compound & symmetry & system & functional & remark & result & measured \\
\hline
WRe$_{2}$SnTe$_{8}$ & #6 & at 4 gigapascals & PBE+D3(BJ) & - & volume 23.5 A^3/atom & - \\
AgLi$_{3}$Se$_{2}$ & #166 & - & PET-MAD-S 1.6 (machine-learned potential) & - & elastic modulus C$_{11}$ 66.30 GPa; elastic modulus C$_{12}$ 37.78 GPa; elastic modulus C$_{13}$ 14.19 GPa; elastic modulus C$_{33}$ 78.34 GPa; elastic modulus C$_{44}$ -24.56 GPa & - \\
IrNiCu$_{4}$Ga$_{4}$ & #99 & under uniaxial strain of -1.5% in the [001] direction & PBEsol & - & electronic DOS in a window of about ±0.2 eV centered on the Fermi energy 0.446 states/eV per atom; ΔE vs. the undeformed cell 0.375 meV per atom; tension-positive uniaxial stress -0.651 GPa & - \\
Sr2TiRuO6 & P4/mbm & - & PBE & - & electronic DOS in a window of about ±0.4 eV centered on the Fermi energy 0.265 states/eV per atom; ΔE vs. I4/m order 7.960 meV per atom & - \\
LuInSi$_{2}$O$_{7}$ & #5 & - & HSEsol & - & calculated direct gap E$_{g}$,dir 5.040 eV & - \\
MoVSeTe3 & P3m1 & - & r2SCAN & - & calculated E$_{g}$ 0.00 eV & - \\
PbCl2-type ThS2 & Pnma & - & PBEsol & - & lowest zone-center optical phonon frequency (negative if imaginary) 47.65 cm^-1 & - \\
RhCoAl$_{2}$ & #123 & - & PBEsol & - & volume 12.3 A^3/atom & - \\
Mo2As2O & R-3m & - & r2SCAN & - & electronic DOS in a window of about ±0.2 eV centered on the Fermi energy 0.663 states/eV per atom & - \\
ordered Ge$_{0.75}$Si$_{1.25}$C & #156 & at 4.5 gigapascals & PBE & doubtful: the k-mesh, or the interpolation on it, may be too coarse & length of lattice vector a 3.334 Å; c-axis lattice parameter 17.64 Å; density 3.973 g/cm³; mean nearest-neighbour (NN) spacing 1.993 Å; minimum first-shell distance around Si 1.868 Å; longest Si bond length in the first coordination shell 2.361 Å & - \\
Sn$_{3}$N$_{2}$P$_{2}$ & #6 & - & MACE-MPA-0 (machine-learned potential) & - & E$_{form}$ 0.25 eV/atom & - \\
BaSrRuTiO6 & P4/nmm & - & LDA & doubtful: it includes the strain energy of another functional's geometry & E$_{form}$ -2.86 eV/atom & - \\
cubic LaAlO3 & Pm-3m & at 3 GPa & PBEsol+D3 & - & volume 10.5 A^3/atom & LaAlO3 (Pm-3m) at ambient pressure: volume 11.11 Å³/atom (diffraction) \\
InN (indium nitride) & - & - & LDA & - & lowest zone-center optical phonon frequency (negative if imaginary) 85.24 cm^-1 & - \\
RbLi2Sb & Fm-3m & - & PBEsol & - & elastic modulus C$_{44}$ 7.85 GPa; Poisson's ratio (Voigt–Reuss–Hill average) 0.288 & - \\
InGaAl2S6 & R3, no. 146 & - & HSE06@PBE & - & calculated E$_{g}$ 2.20 eV & - \\
Zr$_{2}$NbN$_{3}$ & #164 & +3.6% equibiaxial strain in (11-20), other strain components zero & PBE & - & calculated E$_{g}$ 0.00 eV & - \\
ZrSe2 & P-3m1 & - & vdW-DF2 & - & lowest zone-center optical phonon frequency (negative if imaginary) 63.04 cm^-1 & - \\
BaPbN$_{2}$C$_{2}$S$_{2}$Cl$_{2}$ & #6 & under uniaxial strain of -0.8% in the [010] direction & WC & - & electron effective mass m* 0.81 m₀ & - \\
ordered In$_{0.5}$Ga$_{1.5}$O$_{3}$ & #8 & +0.5% (010) biaxial strain & GFN1-xTB (tight binding) & - & volume 12.6 A^3/atom & - \\
seifertite (silica) & #60 & - & HSEsol & - & calculated direct gap E$_{g}$,dir 7.655 eV & SiO2 (P42/mnm): optical gap 8.75 eV (single crystal, 290 K, optical absorption threshold) \\
SnGeSi$_{2}$O$_{8}$ & #1 & +3% equibiaxial strain in (001), other strain components zero & r2SCAN & - & ΔE vs. the undeformed cell 8.186 meV per atom; average in-plane stress (tensile positive) 3.108 GPa & - \\
MgScS$_{2}$I & #119 & -0.75% (001) biaxial strain & r2SCAN & - & ΔE vs. the undeformed cell 0.580 meV per atom; average in-plane stress (tensile positive) -0.423 GPa & - \\
Cs$_{2}$SnBr$_{3}$I$_{3}$ & #42 & - & r2SCAN & doubtful: it includes the strain energy of another functional's geometry & E$_{form}$ -1.39 eV/atom & - \\